{"formula": "SnInI3", "sg": "C2/m", "xc": "r2SCAN", "atomic volume [Å³/atom]": 41.9}
{"formula": "AlZrSc2C", "sg": "P4/mmm", "xc": "MACE-MPA-0 (machine-learned potential)", "atomic volume [Å³/atom]": 18.2}
{"formula": "SnFeMnV", "sg": "F-43m", "xc": "optPBE-vdW", "atomic volume [Å³/atom]": 13.4}
{"formula": "Ru2SrGe2", "sg": "I4/mmm", "xc": "optPBE-vdW", "atomic volume [Å³/atom]": 19.7}
{"formula": "CdPdMgBa", "sg": "R3m", "xc": "optB86b-vdW", "atomic volume [Å³/atom]": 27.6}
{"formula": "Al2Fe2La2C", "sg": "C2/m", "case": "under biaxial strain of +0.8% in the (001) plane", "xc": "r2SCAN", "atomic volume [Å³/atom]": 19.3}
{"formula": "ZrCoF6", "sg": "R-3", "case": "P = 3 GPa", "xc": "PBEsol", "atomic volume [Å³/atom]": 12.8, "experimental value": "ZrCoF6 (Fm-3m) at ambient pressure: volume 15.93 Å³/atom (diffraction)"}
{"formula": "TiAg", "sg": "Pmma", "xc": "HSE06", "atomic volume [Å³/atom]": 17.4, "experimental value": "TiAg (P4/mmm): volume 17.17 Å³/atom (diffraction)"}
{"formula": "Au2HgSiS2Se2", "sg": "C2", "xc": "HSE06", "atomic volume [Å³/atom]": 29.0}
{"formula": "Hg2SrAs2", "sg": "R-3m", "xc": "optB88-vdW", "atomic volume [Å³/atom]": 28.4}
{"formula": "NbO2F", "sg": "Cc", "xc": "SevenNet-0+D3(BJ) (machine-learned potential)", "atomic volume [Å³/atom]": 15.1}
{"formula": "TaAlO4", "sg": "Cmmm", "xc": "MACE-MPA-0 (machine-learned potential)", "atomic volume [Å³/atom]": 10.6, "experimental value": "TaAlO4 (C2/m): volume 11.73 Å³/atom (diffraction)"}
{"formula": "PtTa4", "sg": "Fmmm", "xc": "HSE06", "atomic volume [Å³/atom]": 17.4}
{"formula": "La3Te2S", "sg": "P-3m1", "case": "P = 6 GPa", "xc": "SCAN+rVV10", "atomic volume [Å³/atom]": 28.4}
{"formula": "La4PAsBiSb", "sg": "P2/m", "xc": "HSE06", "atomic volume [Å³/atom]": 31.9}
{"formula": "RbCs3S2", "sg": "P-4m2", "case": "P = 1 GPa", "xc": "MS2", "atomic volume [Å³/atom]": 41.1}